| Formula | Symmetry | System | experimental value | Method | Remark | Result |
|---|---|---|---|---|---|---|
| LaOsSi<sub>3</sub> | I4mm | -3% equibiaxial strain in (001), other strain components zero | - | SCAN | - | density of states within about 0.2 eV of the Fermi level 0.342 states/eV per atom; energy relative to the unstrained cell 32.10 meV/atom; mean in-plane stress, positive in tension -10.09 GPa |
| Ni4Au | R-3m | at 6 GPa | - | HSE06 | doubtful: the cell isn't fully relaxed | density of states within about 0.2 eV of the Fermi level 0.450 states/eV per atom; spin polarisation near the Fermi level -52.18 %; largest spin moment on one atom 1.039 μB |
| BaIr<sub>2</sub>Ni | R3m | - | - | r2SCAN | - | density of states within about 0.2 eV of the Fermi level 0.930 states/eV per atom; mean Fermi velocity 1.107 10⁵ m/s |
| YTi<sub>3</sub> | P6<sub>3</sub>/mmc | - | - | PBEsol | - | density of states within about 0.2 eV of the Fermi level 1.262 states/eV per atom |
| Pt4AgTiCu4 | Pmmm | -4.5% biaxial strain in the (100) plane | - | optB88-vdW | - | density of states within about 0.2 eV of the Fermi level 0.413 states/eV per atom; energy relative to the unstrained cell 34.24 meV/atom; mean in-plane stress, positive in tension -8.217 GPa |
| Sr | Im-3m | - | - | HSE06 | - | density of states within about 0.2 eV of the Fermi level 1.483 states/eV per atom; mean Fermi velocity 3.531 10⁵ m/s |
| Ti<sub>2</sub>CGe MAX phase | - | +0.5% isotropic strain within the (10-10) plane | - | r2SCAN | - | density of states within about 0.2 eV of the Fermi level 0.391 states/eV per atom; energy relative to the unstrained cell 0.759 meV/atom; mean in-plane stress, positive in tension 1.758 GPa |
| Zr3Ga5 | Pmmm | on the lattice of Ti3Ga5 | - | PBEsol | - | density of states within about 0.2 eV of the Fermi level 0.382 states/eV per atom |
| Sc4AuAg3 | P4/mmm | - | - | MS0 | - | density of states within about 0.2 eV of the Fermi level 0.617 states/eV per atom |
| HgNi | Pm-3m | -2.25% isotropic strain within the (001) plane | - | vdW-DF2 | - | density of states within about 0.2 eV of the Fermi level 0.707 states/eV per atom; mean Fermi velocity 4.786 10⁵ m/s; energy relative to the unstrained cell 0.999 meV/atom; mean in-plane stress, positive in tension -0.212 GPa |
| HfZrHg<sub>2</sub> | P4mm | - | - | rev-vdW-DF2 | - | density of states within about 0.2 eV of the Fermi level 0.939 states/eV per atom; mean Fermi velocity 3.568 10⁵ m/s |
| CrB-type YCo | Cmcm | - | - | r2SCAN | - | density of states within about 0.2 eV of the Fermi level 0.979 states/eV per atom; mean Fermi velocity 1.799 10⁵ m/s |
| Sr<sub>3</sub>PdAs<sub>4</sub> | Immm | - | - | r2SCAN | - | density of states within about 0.2 eV of the Fermi level 0.235 states/eV per atom |
| AlB2-type CrB2 | P6/mmm | +2.25% shear strain between [1-100] and [11-20] | CrB2 (P6/mmm): ordered moment 0.5 μB (for Cr, in a cycloidal order, by neutron scattering, on a very thin sample) | LDA | - | density of states within about 0.2 eV of the Fermi level 0.830 states/eV per atom; mean Fermi velocity 2.940 10⁵ m/s; largest spin moment on one atom 0.000 μB; energy relative to the unstrained cell 2.347 meV/atom; shear stress 4.591 GPa; spin polarisation near the Fermi level 48.74 % |
| HfAl<sub>5</sub> | Cmmm | uniaxial strain ∥ [001]: +2%, transverse dimensions constant | - | vdW-DF-cx | - | density of states within about 0.2 eV of the Fermi level 0.543 states/eV per atom; energy relative to the unstrained cell 2.829 meV/atom; uniaxial stress, positive in tension 2.623 GPa |
| ScHf<sub>4</sub>N<sub>4</sub> | I4/m | - | - | HSE06 | - | density of states within about 0.2 eV of the Fermi level 0.274 states/eV per atom |